crystal  space group  system  functional  remark  result  lab value
silica  Ima2  -  non-SCC DFTB (tight binding)  -  cell volume per atom 17 A^3/atom  SiO2 (P3221): volume = 12.58 Å³/atom (298 K, diffraction)
spinel magnesium indium sulfide  -  -  PBE  doubtful: it includes the strain energy of another functional's geometry  E$_{f}$ -0.8 eV atom⁻¹  -
Mg$_{2}$GeSiO$_{6}$  R3  -  SevenNet-0 (machine-learned potential)  -  cell volume per atom 10 A^3/atom  -
tantalum pentoxide  Pmmn  -0.75% uniaxial deformation along [001]  PBEsol  -  direction-averaged hole mass m$_{h}$ (harmonic mean) 2.086 m0; strain energy per atom 1.706 meV/atom; σ (uniaxial, tension positive) -5.212 GPa  -
KGePBr$_{2}$  P$\bar{6}$m2  external pressure of 1.5 GPa  PBE  -  DOS near E$_{F}$ (about ±0.2 eV) 1.079 states/eV per atom  -
lead titanate  Pm$\bar{3}$m  using the PbHfO$_{3}$ cell parameters  PBE  -  theoretical bandgap 1.6 eV  -
SiGe  C2/m  (100)-plane biaxial strain: +1.5%  PBEsol  -  direction-averaged hole mass m$_{h}$ (harmonic mean) 0.128 m0; strain energy per atom 5.397 meV/atom; mean in-plane normal stress in the tension-positive convention 2.640 GPa  -
GeSi$_{5}$  C2/m  -0.5% uniaxial deformation along [001]  PET-OMAD-S (machine-learned potential)  -  cell volume per atom 20 A^3/atom  -
calcium titanate  R$\bar{3}$  -  r²SCAN  -  m$_{e}$* 2.82 m0  -
InAlAsP  P3m1  -  PBE  -  cell volume per atom 25 A^3/atom  -
NaCl-type technetium mononitride  -  -  PET-MAD-S 1.6 (machine-learned potential)  -  E$_{f}$ 0.4 eV atom⁻¹  -
Ti$_{6}$NbN$_{7}$  R$\bar{3}$m  -0.75% uniaxial deformation along [0001]  PBE  -  mean transverse strain ε$_{trans}$ 0.213 %  -